First-principles data

hybrid DFT (HSE06) predicts that Ag4InSnSb2 (P-4m2) (remark: doubtful: it includes the strain energy of another functional's geometry) has a formation energy from the elements of 0.10 eV per atom.
rev-vdW-DF2 gives Re3WTe2S2Se4 (Pm) a formation energy from the elements of -0.21 eV per atom.
rMS-RPBEl gives B20-type MnGe (remark: doubtful: it includes the strain energy of another functional's geometry) a formation energy from the elements of -0.17 eV per atom.
vdW-DF gives rutile (TiO2) (remark: doubtful: it includes the strain energy of another functional's geometry) a formation energy from the elements of -3.24 eV per atom. Experimentally, TiO2 (P42/mnm) has a formation enthalpy of -943.9 kJ/mol (298 K, CODATA review of thermochemical data).
DFT-PBEsol gives Cs2AuBi (Cmcm, no. 63) a formation energy from the elements of -0.42 eV per atom.
DFT-PBEsol predicts that Mg4SeSTe2 (Aem2, no. 39) has a formation energy from the elements of -1.05 eV per atom.
PET-MAD-S 1.6 (machine-learned potential) predicts that InAl3As2Sb2 (P3m1) has a formation energy from the elements of -0.34 eV per atom.
DFT (LDA) predicts that CrZr2NbN4 (I-4m2, no. 119) (ferromagnetic order) (remark: doubtful: it includes the strain energy of another functional's geometry) has a formation energy from the elements of -1.79 eV per atom.
DFT (r2SCAN) predicts that Ru4IrCoSi2 (P-4m2, no. 115) has a formation energy from the elements of -0.03 eV per atom.
DFT-PBEsol gives CsAuS2O8 (P-1, no. 2) a formation energy from the elements of -1.33 eV per atom.
DFT-PBEsol gives La4Cd4SiGe3 (C2, no. 5) a formation energy from the elements of -0.55 eV per atom.
DFT-PBEsol predicts that BaCa2Sn (Cmcm, no. 63) has a formation energy from the elements of -0.49 eV per atom.
rVV10 predicts that UAs (Pm-3m) has a formation energy from the elements of -0.65 eV per atom. When UAs (Fm-3m) is measured, the formation enthalpy is -234.3 kJ/mol (298 K).
PET-OMat-S (machine-learned potential) predicts that Ru3Cu2Co7 (P3m1) has a formation energy from the elements of 0.14 eV per atom.
SCAN gives Au4B (R-3m, no. 166) (remark: doubtful: it includes the strain energy of another functional's geometry) a formation energy from the elements of 0.23 eV per atom.
AM05 gives Mg2AgAl (P63/mmc, no. 194) a formation energy from the elements of -0.08 eV per atom.
DFT (r2SCAN) gives PdTl2F5 (P4/mmm, no. 123) a formation energy from the elements of -1.77 eV per atom.
hybrid DFT (HSE06) predicts that CaNiCl4 (I4/mcm) has a formation energy from the elements of -1.64 eV per atom.
PET-OMat-S (machine-learned potential) gives MgZn4SSe4 (I-4m2, no. 119) a formation energy from the elements of -0.83 eV per atom.
SOGGA gives K2NaUBr6 (Fm-3m, no. 225) (remark: doubtful: it includes the strain energy of another functional's geometry) a formation energy from the elements of -1.47 eV per atom.
DFT-PBEsol predicts that Ru4Nb3C6 (R-3m) has a formation energy from the elements of -0.08 eV per atom.
MACE-MPA-0 (machine-learned potential) predicts that W3RuS4 (P-1) has a formation energy from the elements of -0.30 eV per atom.
vdW-DF2 gives BaZnBi2 (I4/mmm, no. 139) (remark: doubtful: it includes the strain energy of another functional's geometry) a formation energy from the elements of -0.46 eV per atom.
PET-OMAD-S+D3(BJ) (machine-learned potential) predicts that YScInN3 (Imm2, no. 44) has a formation energy from the elements of -1.35 eV per atom.
vdW-DF3-opt1 gives Sn4GePb3 (P3m1, no. 156) (remark: doubtful: it includes the strain energy of another functional's geometry) a formation energy from the elements of 0.20 eV per atom.
DFT (LDA) gives Pd3C (P6322) a formation energy from the elements of 0.17 eV per atom.
MACE-MPA-0 (machine-learned potential) predicts that LaPtAlGe (Cmcm, no. 63) has a formation energy from the elements of -1.05 eV per atom.
DFT (r2SCAN) predicts that HfAl2Ta6C6 (Immm) has a formation energy from the elements of -0.43 eV per atom.
DFT-PBEsol predicts that Rb3NbO8 (I-42m, no. 121) has a formation energy from the elements of -1.46 eV per atom.
DFT (r2SCAN) predicts that Zr3CdC (Cmcm) has a formation energy from the elements of -0.56 eV per atom.
hybrid DFT (HSE06) predicts that Cs4Au2PAs (Amm2, no. 38) has a formation energy from the elements of -0.51 eV per atom.
DFT (r2SCAN) gives Hg2Zn3Se2STe2 (P1, no. 1) (ordered, space group P1, 59% unlike pairs) (remark: doubtful: it includes the strain energy of another functional's geometry) a formation energy from the elements of -0.53 eV per atom.